DFT results

At the r2SCAN level, PbCdSe2 (P4/mmm, no. 123) (at 1.5 GPa) shows a mean atomic volume of 25.7 Å³/atom.
According to PET-MAD-S 1.6 (machine-learned potential), ZrPdSi2 (Pmc21, no. 26) has a bulk modulus K of 130 GPa.
According to PBEsol, MnFeNi6 (P4/mmm, no. 123) has a mean atomic volume of 10.7 Å³/atom.
At the SevenNet-0 (machine-learned potential) level, Pt3Se4Te2 (P-3m1, no. 164) (ordered, space group P-3m1, 67% unlike pairs) (remark: doubtful: it includes the strain energy of another functional's geometry) shows an energy relative to the P3m1 ordering of -3.595 meV/atom.
Experiment gives Pr2CuO4 (I4/mmm) a volume of 13.69 Å³/atom (diffraction). According to PBE, T′-Pr2CuO4 (I4/mmm, no. 139) has a mean atomic volume of 13.4 Å³/atom.
According to PBEsol, Ge5Si9 (Imm2) (+1.12% shear strain between [100] and [001]) has a theoretical smallest direct gap of 0.185 eV.
As measured, unstrained InTe (Fm-3m) has a volume of 29.22 Å³/atom (diffraction). According to PBE+D3(BJ), InTe (Fm-3m, no. 225) ((001) biaxial strain, ε = -2.4%) has a mean atomic volume of 28.6 Å³/atom.
At the r2SCAN level, AgCuAl2 (R3m, no. 160) ((11-20) biaxial strain, ε = +2%) shows an average DOS within approximately ±0.2 eV of the Fermi level of 0.271 states/eV per atom, a strain energy per atom of 6.976 meV/atom and a half-trace of the in-plane stress tensor (compression negative) of 3.570 GPa.
According to MACE-MPA-0 (machine-learned potential), Cd2ZnS3 (P3m1, no. 156) has a formation energy from the elements of -0.68 eV atom⁻¹.
At the SevenNet-0 (machine-learned potential) level, InGa3As3Sb (Amm2, no. 38) shows a mean atomic volume of 26.7 Å³/atom.
Experiment gives unstrained PbSnO3 (Fd-3m) a band gap of 2.8 eV (powder, UV-vis diffuse reflectance). At the HSE06 level, PbSnO3 (P4mm, no. 99) (in the unit cell of PbTiO3) shows a theoretical energy band gap of 3.38 eV.
At the PBE level, Y5Ni2Bi (I4/mcm, no. 140) shows a largest single-site spin moment (m_max) of 0.000 μB.
At the LDA level, MnCo4Ni3 (P-4m2, no. 115) shows a net magnetization of 1.34 μ_B/atom.
According to MS2, Ti2SnO6 (C222) has a theoretical smallest direct gap of 3.897 eV.
According to GW (G₀W₀@PBEsol), SnPbSSe (Pm, no. 6) (under uniaxial strain of -0.75% in the [010] direction) has a theoretical energy band gap of 0.77 eV.
Experimentally, HfO2 (Fm-3m) has a = 5.12 Å (fluorite) and a density of 10.3 g/cm³ (fluorite, high-temperature phase). At the PBE level, cubic HfO2 (Fm-3m, no. 225) shows a unit cell dimension a of 5.072 angstrom, a theoretical density of 10.71 g/cm³, an average nearest-neighbor distance ⟨dNN⟩ of 2.196 angstrom, a shortest Hf–neighbor distance in the first coordination shell of 2.196 angstrom and a distance from hafnium to the furthest atom in its first coordination sphere of 2.196 angstrom.
At the WC level, Y3AlN4 (C2/m, no. 12) (remark: doubtful: it includes the strain energy of another functional's geometry) shows a formation energy from the elements of -1.80 eV atom⁻¹.
According to r2SCAN, Zr3CoNi4Si4 (Pm, no. 6) has a mean atomic volume of 13.9 Å³/atom.
At the RPBE level, ScInO3 (R3c) (+1% biaxial strain in the (10-10) plane) shows a strain energy per atom of 1.792 meV/atom and a half-trace of the in-plane stress tensor (compression negative) of 2.236 GPa.
According to r2SCAN, IrNiCu (P3m1, no. 156) (remark: doubtful: it includes the strain energy of another functional's geometry) has a formation energy from the elements of 0.07 eV atom⁻¹.
According to PET-MAD-S 1.6 (machine-learned potential), Cd3SeTe2 (P-3m1, no. 164) has a formation energy from the elements of -0.48 eV atom⁻¹.
Experimentally, unstrained Cu2TlTe2 (I4/mmm) has c = 15.21 Å (single crystal, single-crystal X-ray diffraction). According to PBE, Cu2TlTe2 (I4/mmm, no. 139) ((001) biaxial strain, ε = +1%) has a unit cell dimension a of 4.072 angstrom, a c-axis lattice parameter of 15.54 angstrom, a theoretical density of 7.562 g/cm³, an average nearest-neighbor distance ⟨dNN⟩ of 2.839 angstrom, a shortest Te–neighbor distance in the first coordination shell of 2.643 angstrom and a distance from tellurium to the furthest atom in its first coordination sphere of 2.643 angstrom.
According to PBEsol, Li2NbBiO6 (R-3) (-1.5% uniaxial strain along [0001]) has an electron effective mass of 0.70 m0.
At the PBE level, ScY2AlN4 (P-42m, no. 111) shows a Debye temperature ΘD from the average sound velocity of 407.7 K.
According to WC, Ge5Si3 (P3m1, no. 156) (under uniaxial strain of +3.6% in the [1-100] direction) has a theoretical energy band gap of 0.00 eV.
According to PET-OMAD-S (machine-learned potential), TiMoN (C2/c, no. 15) has a mean atomic volume of 11.8 Å³/atom.
At the PBEsol level, ScNbNi2 (Pm, no. 6) (under uniaxial strain of +2.4% in the [100] direction) shows a unit cell dimension a of 3.062 angstrom, a b-axis lattice constant of 4.051 angstrom, a c-axis lattice parameter of 5.025 angstrom, a theoretical density of 7.135 g/cm³, an average nearest-neighbor distance ⟨dNN⟩ of 2.580 angstrom and a shortest Sc–neighbor distance in the first coordination shell of 2.583 angstrom.
According to LAK, GaAl2BN4 (Pm, no. 6) has a directional harmonic mean hole mass ⟨1/mh*⟩⁻¹ of 0.764 m0.
According to PBE, Ga4AsPSb2 (Pm) (on the lattice of In4AsPSb2) has an average nearest-neighbor distance ⟨dNN⟩ of 2.653 angstrom and a mean Ga-site bond distance (CN = 4) of 2.754 angstrom.
At the WC level, Hf3TiO8 (P2/m) (at 3 GPa) shows an electron effective mass of 1.52 m0.
According to PBEsol, Au4GeSiSb4 (Amm2, no. 38) has a unit cell dimension a of 12.66 angstrom, a b-axis lattice constant of 3.123 angstrom, a c-axis lattice parameter of 11.64 angstrom, a theoretical density of 9.932 g/cm³ and an average nearest-neighbor distance ⟨dNN⟩ of 2.602 angstrom.
According to GFN1-xTB (tight binding), Ge5C3 (P-43m, no. 215) has a bulk modulus K of 121 GPa.